Simulation summary

| Compound | Space group | Case | experiment | Functional | Remark | Result |
|---|---|---|---|---|---|---|
| Li2LaGaS4 | I-42m | - | - | HSE06 hybrid DFT | with a line 84% as strong at 398 cm⁻¹ | frequency of the strongest infrared line in HSE06 357 cm⁻¹ |
| Pd2S | Pn-3m | - | - | r2SCAN meta-GGA | - | volume 21.9 Å³/atom |
| 2H-MoSe2 | - | - | - | r2SCAN+rVV10 with the gap of HSE06, with independent particles | - | film's extinction coefficient k at 365 nm 2.20; film's refractive index n at 365 nm 3.51 |
| (110) NaW(O2)F5 surface | Fmm2 | - | - | r2SCAN+U+rVV10 | perhaps lowered by a distortion | surface energy 0.17 J/m2 |
| Si3BAs5 | C2/m | - | - | r2SCAN, harmonic | - | lowest optical phonon at Γ (negative if imaginary) by r2SCAN 46 cm⁻¹; highest phonon at Γ without the LO shift by r2SCAN 718 cm⁻¹; lowest phonon among the waves that double the cell (negative if imaginary) by r2SCAN 13 cm⁻¹; most imaginary phonon (negative, or 0 if there is none) by r2SCAN 0 cm⁻¹; top of the phonon spectrum by r2SCAN 720 cm⁻¹; mean phonon frequency by r2SCAN 275 cm⁻¹ |
| BaAcC4 | C2/m | - | - | r2SCAN meta-GGA | - | volume 20.7 Å³/atom |
| Cs3Na2TlV2O8 | Pm | - | - | HSE06 hybrid DFT | - | calculated band gap 5.28 eV |
| Na2PdH4 | P4/mmm | - | - | HSE06 hybrid DFT | - | calculated band gap 1.33 eV |
| OsGaAl | Fdd2 | - | - | r2SCAN meta-GGA | - | volume 13.9 Å³/atom |
| LiSiS | P-3m1 | temperature: 300 | - | Boltzmann equation in PET-MAD, on a structure that the potential relaxed and DFT didn't | - | mean lattice thermal conductivity at 300 K by the Boltzmann equation in a learned potential 12.02 W/(m K); lattice thermal conductivity in its best direction at 300 K by the Boltzmann equation in a learned potential 15.72 W/(m K); lattice thermal conductivity in its worst direction at 300 K by the Boltzmann equation in a learned potential 4.64 W/(m K); ratio of the best direction's lattice thermal conductivity to the worst's at 300 K by the Boltzmann equation in a learned potential 3.39; mean lattice thermal conductivity with one isotope of each element at 300 K by the Boltzmann equation in a learned potential 12.24 W/(m K); mean width of the phonons, as a share of their frequency, at 300 K by the Boltzmann equation in a learned potential 1.71 % |
| Al7O3N5 | R3m | - | - | a fit to the RPA's screening (on r2SCAN's bands) | - | inverse range of the screening 1.41 Å⁻¹ |
| CO2-III | Cmce | - | - | rev-vdW-DF2 | - | net moment 0.00 μB/atom |
| InGa3O6 | Cm | - | In0.5Ga1.5O3 (alloy, monoclinic beta-Ga2O3 type (dominant), C2/m): band gap = 4.55 eV (film) | HSE06 hybrid DFT | - | calculated least direct gap 3.61 eV |
| Sc3MgO | Pm-3m | spin-orbit: if heavy | - | r2SCAN meta-GGA | - | phonon-limited resistivity at 300 K along the best direction in r2SCAN, with any correction for spin-orbit coupling 27.90 μΩ cm; ratio of the highest to the lowest resistivity by direction in r2SCAN, with any correction for spin-orbit coupling 1.00; phonon-limited resistivity at 77 K by Ziman's formula in r2SCAN, with any correction for spin-orbit coupling 2.42 μΩ cm; rise of the phonon-limited resistivity with temperature at 300 K in r2SCAN, with any correction for spin-orbit coupling 0.403 % per K; Drude lifetime of the electrons at 300 K in r2SCAN, with any correction for spin-orbit coupling 21.7 fs; plasma energy in r2SCAN 2.84 eV |
| Mg2HgSe3 | Cc | - | - | r2SCAN+rVV10 | - | density 4.99 g/cm³; energy above competing phases 33 meV/atom; cohesive energy 3.11 eV/atom |
| (SF3)(BF4) | Pnma | - | - | the Bethe-Salpeter equation for an X-ray absorption spectrum (on r2SCAN's bands) | - | cross-section at the first peak of the S K edge by the Bethe-Salpeter equation 1.43 Mb |
| Cu2Ag6Zn3Si2 | P4/mmm | - | - | r2SCAN meta-GGA | - | volume 15.3 Å³/atom |
| AlVTe2O8 | P21/c | - | - | Boltzmann equation in r2SCAN+D4 | - | share of the lattice thermal conductivity that is tunnelling between modes at 300 K by the Boltzmann equation in r2SCAN 15.00 %; mean lattice thermal conductivity at 300 K by the Boltzmann equation in r2SCAN 3.16 W/(m K); mean width of the phonons, as a share of their frequency, in r2SCAN with dispersion forces at 300 K 1.9 %; lattice thermal conductivity in its worst direction at 300 K by the Boltzmann equation in r2SCAN 2.09 W/(m K); ratio of the lattice thermal conductivity in r2SCAN with dispersion forces at 300 K in the best direction to that in the worst 1.8 |
| Ag2HgSiTe4 | I-42m | - | - | r2SCAN+rVV10 | - | net moment 0.00 μB/atom |
| CsScHf7O16 | P1 | temperature: 300 | - | r2SCAN meta-GGA | - | lattice thermal conductivity in its best direction at 300 K by the Boltzmann equation in r2SCAN 9.53 W/(m K); mean lattice thermal conductivity with one isotope of each element at 300 K by the Boltzmann equation in r2SCAN 5.51 W/(m K); share of the heat-carrying phonons' scattering that is by four-phonon collisions at 300 K by the Boltzmann equation in r2SCAN 5.7 %; free path beyond which half of the heat is carried at 300 K by the Boltzmann equation in r2SCAN 49.8 nm; lattice thermal conductivity along a at 300 K by the Boltzmann equation in r2SCAN 3.69 W/(m K); lattice thermal conductivity along b at 300 K by the Boltzmann equation in r2SCAN 9.53 W/(m K) |
| NaInSeS | P3m1 | - | - | r2SCAN+rVV10 | - | density 4.63 g/cm³; cohesive energy 3.43 eV/atom |
| Sr2HfTaO6 | P21/c | - | - | r2SCAN+rVV10 | - | shear modulus 78 GPa; Young's modulus 204 GPa |
| Ti3CN | C2/m | - | - | r2SCAN meta-GGA | - | energy of formation -1.32 eV/atom |
| NaScTi2O6 | C2/c | - | - | r2SCAN meta-GGA | - | shear modulus 34 GPa; Young's modulus 91 GPa |
| Ag5Mn4Ga5CrTe15 | Cm | - | - | r2SCAN meta-GGA | the magnetic order is undecided | net moment 0.13 μB/atom |
| SrMg2Pd2 | I4/mmm | - | - | r2SCAN, from the optical spectrum | - | plasma energy of the free electrons 5.30 eV |
| KCu3O4 | P4/mmm | - | - | r2SCAN+U | - | bulk modulus 61 GPa |
| Pb2Bi2Ti4O13 | Imm2 | - | - | HSE06 hybrid DFT | - | calculated band gap 1.87 eV |
| Sr3LaTiNb3O12 | R-3m | (02-21) surface | - | r2SCAN meta-GGA | - | surface energy 1.29 J/m2 |
| SrLu3AlSiO9 | P21/c | - | - | HSE06 hybrid DFT | - | calculated band gap 5.91 eV |
| (013) RbWSbO6 surface | Ima2 | - | - | r2SCAN meta-GGA | may be polar | surface energy 1.04 J/m2 |
| perovskite LaHfO2N | - | - | - | r2SCAN meta-GGA | - | net moment 0.00 μB/atom |